DFT results

Task: estimate the r2SCANh result for Ba16O48SiTi3Zr12 [#107].
Answer: V/N 14 A^3/atom

Task: estimate the r²SCAN result for Mn3MoS6 [#2].
Answer: V/N 18 A^3/atom

Task: estimate the r²SCAN result for Cu2HgSSe3Sn [#8].
Answer: V/N 24 A^3/atom

Task: estimate the r²SCAN result for zinc-blende AlP [F-43m].
Answer: V/N 21 A^3/atom

Task: estimate the HSE06 result for AsO3Sc [#160].
Answer: V/N 15 A^3/atom

Task: estimate the r²SCAN result for MoN2Zr [#166].
Answer: V/N 11 A^3/atom

Q: What does r2SCAN+rVV10 give for In24RuS36Si11 [#1]?
A: The V/N is 25 A^3/atom.

Task: estimate the r²SCAN result for AsCdK [#129].
Answer: V/N 28 A^3/atom

Task: estimate the r2SCAN+rVV10 result for Ni2SnY2 [#71].
Answer: V/N 20 A^3/atom

Q: What does r2SCAN+U give for Cr2Li3O6V [#12]?
A: The V/N is 9 A^3/atom.

Task: estimate the r²SCAN result for CSbTi3 [#74].
Answer: V/N 15 A^3/atom

Task: estimate the HSEsol result for Cs7RbHg4Ge4Te16 [F222].
Answer: V/N 37 A^3/atom

Task: estimate the MS2 result for Ga3Sc2Zn3 [#47].
Answer: V/N 16 A^3/atom

Q: What does HSE06 give for Cu2Se3 [#43]?
A: The V/N is 22 A^3/atom.

Task: estimate the r2SCAN+rVV10 result for RuTe2Th3 [#12].
Answer: V/N 30 A^3/atom

Task: estimate the r2SCAN+rVV10 result for CeHf2N4 [#63].
Answer: V/N 13 A^3/atom

Task: estimate the r²SCAN result for L12 Rh3Sc.
Answer: V/N 15 A^3/atom
Experimentally, Rh3Sc (Pm-3m) has a volume of 14.81 Å³/atom (diffraction).

Q: What does r²SCAN give for Ac3VN5 [I4/mcm]?
A: The V/N is 16 A^3/atom.

Task: estimate the r²SCAN result for antiperovskite InLa3N [#221].
Answer: V/N 27 A^3/atom
In the lab, it shows a volume of 26.96 Å³/atom (diffraction).

Task: estimate the r2SCAN+rVV10 result for LaY2Te4 [Cmcm].
Answer: V/N 33 A^3/atom

Task: estimate the r2SCAN+rVV10 result for Cs2S3Si [#12].
Answer: V/N 32 A^3/atom

Q: What does r²SCAN give for Bi2WO6 [C2/m]?
A: The V/N is 14 A^3/atom.
Experimentally, it has a volume of 14.40 Å³/atom (diffraction).

Task: estimate the r²SCAN result for In2O9Sc4 [#165].
Answer: V/N 12 A^3/atom

Task: estimate the r2SCAN+rVV10 result for CdIn2Te4 [R-3m].
Answer: V/N 30 A^3/atom
When CdIn2Te4 (I-4) is measured, the volume is 34.10 Å³/atom (diffraction).

Task: estimate the r²SCAN result for Ni4O9Ta2 [#60].
Answer: V/N 11 A^3/atom

Q: What does r²SCAN give for Pt7Sc [#225]?
A: The V/N is 16 A^3/atom.

Task: estimate the r²SCAN result for Dy2Cu2Sn [P4/mbm].
Answer: V/N 21 A^3/atom

Task: estimate the r2SCAN+rVV10 result for K2Se2Zn [#72].
Answer: V/N 29 A^3/atom

Task: estimate the r²SCAN result for MgRh2Ta [#123].
Answer: V/N 16 A^3/atom

Task: estimate the HSEsol result for Ag8Al7InMg16Te32 [#121].
Answer: V/N 32 A^3/atom

Q: What does r²SCAN give for ScMg2In3 [Cmmm]?
A: The V/N is 22 A^3/atom.

Q: What does r²SCAN give for niobium oxide dibromide [#71] (no spin)?
A: The V/N is 25 A^3/atom.